Computed values

orthorhombic Ce2CoCuGe4 (space group Amm2) | r²SCAN+rVV10 | formation energy per atom -0.6 eV per atom
tetragonal SrLaH5 (space group I41md) | HSE06 | theoretical minimum direct band gap 2.02 eV | theoretical band gap in the presence of spin-orbit coupling 2.02 eV
tetragonal Mg3ZnSe4 (space group I-42m) | r2SCAN | formation energy per atom -1.3 eV per atom
orthorhombic MgZn4O5 (130) surface (space group Cmc21) | r2SCAN | surface formation energy 1.2 J m-2
orthorhombic Sm2InTe (space group Cmcm) | r²SCAN+rVV10 | formation energy per atom -1.2 eV per atom
Cs2NaSbCl6 double perovskite (space group Fm-3m) | r²SCAN+rVV10 | average volume per atom 30 Å³/atom
triclinic HfZrO4 (space group P-1), Ta_Hf defect | the study of a defect in HSE06 (with r²SCAN's lattice and size correction) | donor level below the CBM (HSE06) 0.92 eV | acceptor transition level of the defect above the valence band maximum (HSE06) 5.01 eV | distance of the deepest charge transition level from the closer band edge, calculated with HSE06 0.92 eV
orthorhombic Y2HfN3 (010) surface (space group Immm) | r2SCAN | surface formation energy 1.2 J m-2
In32PoSe32S15 (space group Imm2) | HSEsol | D_calc 4.33 g cm⁻³ | E_compound − E_competing phases 49 meV per atom
monoclinic K2ZrGe2O7 (space group C2/c), V_O[0] defect, O-rich conditions | r2SCAN | E_f 3.7 eV
orthorhombic LaAu3Si2 (space group Cmcm) | r²SCAN+rVV10 | bulk elastic modulus 123 GPa
Ba2SnTe3 (space group C2/c) | HSE06 | theoretical bandgap energy 2.2 eV
spinel MgRh2O4 (space group Fd-3m) | HSE06 | total magnetic moment per atom 0.0 μ_B/atom
hexagonal TaW4N6 (space group P63/mcm) | r2SCAN | formation energy per atom -0.6 eV per atom
monoclinic Zr2TiSiO8 (space group P2) | HSE06 | theoretical minimum direct band gap 4.37 eV
Ti4VGe3 (space group I4/mcm) | r2SCAN | shear modulus of elasticity 87 GPa | Young's modulus (Y) 217 GPa
triclinic NaBi5O8 (space group P-1) | HSE06 | theoretical bandgap energy 3.6 eV
trigonal Rh28B12S (space group P3m1), spin-restricted | r2SCAN | average volume per atom 12 Å³/atom
PrAl2Si2 (space group P-3m1) | r2SCAN | shear modulus of elasticity 44 GPa | Young's modulus (Y) 112 GPa
tetragonal ErFeB (space group P4/nmm) | r²SCAN+rVV10 (remark: 4f moments left out; the magnetic order is undecided) | maximum local magnetic moment 1.76 μB | spontaneous magnetization 0.00 T | absolute spin polarisation at the Fermi level 0.00 % | FM stabilisation energy against the most favourable competing order -1 meV per magnetic atom
monoclinic Ag2Ga2Te3S (space group C2) | HSE06 | theoretical bandgap energy 1.4 eV
Co8Ni8Si32B (space group P4/mmm), no spin | r2SCAN | D_calc 5.02 g cm⁻³ | crystal binding energy relative to isolated atoms 5.03 eV per atom | density of states at the Fermi energy 0.161 per eV per atom
triclinic Lu8AgGe3O20 (space group P1) | r2SCAN | formation energy per atom -2.9 eV per atom
Ti3V2O9 (space group C2/c) | HSE06 (on a learned potential's structures, which DFT didn't relax again where its forces were small, with any size correction from that potential's own relaxations, and in HSE06's lattice) | HSE06 diffusion barrier for interstitial copper along the most favourable path 0.725 eV
HfGeO4 (space group I41/amd), neutral O vacancy, O-rich | r2SCAN | E_f 4.1 eV
cubic W31Cd (space group Fm-3m), Cd as a dilute alloying solute | LDA | dopant solution energy 2.17 eV | dopant solution energy at the solubility limit 2.17 eV | impurity relaxation volume Ω_rel 2.2 Å3 | binding energy of the impurity-vacancy pair 0.58 eV
orthorhombic Y2ZrPd3Al3 (space group Amm2) | r²SCAN+rVV10 | theoretical bandgap energy 0.0 eV
inverse spinel Zn2SnO4 (space group Imma), gap: HSE06, wavelength: 589, thickness: 500 | r²SCAN with independent particles and HSE06's gap | polarization-dependent absorption edge shift 0.20 eV | linear absorption coefficient at a wavelength of 589 nm 0.00 per μm | theoretical maximum solar cell efficiency for a film 500 nm thick 0.9 % | ε_∞ (IPA) 3.72 | Abbe no. 29.5 [measured: Zn2SnO4 (Fd-3m): electronic permittivity = 4.06 (film, optical reflectance)]
orthorhombic Lu2Te3 (space group Fddd) | HSE06 | theoretical bandgap energy 1.2 eV
BiGaO4 (space group Cmmm) | r2SCAN | theoretical bandgap energy 0.0 eV
tetragonal Ag2MgGeSe4 (110) surface (space group I-4) | the study of adsorption in HSE06+D4 (starting from r²SCAN+rVV10's structures) (remark: at this coverage) | adsorption energy of hydrogen from HSE06 with the D4 dispersion correction 0.92 eV
chalcopyrite MgGeP2 | a fit to the RPA's screening (on r²SCAN's bands) | range-separation parameter μ 1.19 Å⁻¹